B1 BaTe / G0W0 from r2SCAN / calculated Eg^QP (G₀W₀): 3.03 eV
monazite-type LaAsO₄ / G0W0 from r2SCAN / calculated Eg^QP (G₀W₀): 7.35 eV
NaGa(SO₄)₂ (#12) / G0W0 from r2SCAN / calculated Eg^QP (G₀W₀): 8.43 eV
BiNbO₄ (#60) / G0W0 from r2SCAN / calculated Eg^QP (G₀W₀): 3.93 eV; vs expt.: BiNbO4 (phase not stated): band gap 2.6 eV
PbSn4Te5 (I4/mmm) / G0W0 from r2SCAN / calculated Eg^QP (G₀W₀): 0.43 eV
β-PbO (#57) / G0W0 from r2SCAN / calculated Eg^QP (G₀W₀): 3.09 eV; vs expt.: band gap 2.8 eV (massicot)
ordered ZnSe₀.₈S₀.₂ (#160) / G0W0 from r2SCAN / calculated Eg^QP (G₀W₀): 2.80 eV; vs expt.: ZnSe0.8S0.2 (P63mc): band gap 2.84 eV (nanostructure, UV-vis absorption edge)
CaBiO₂Cl (#11) / G0W0 from r2SCAN / calculated Eg^QP (G₀W₀): 5.33 eV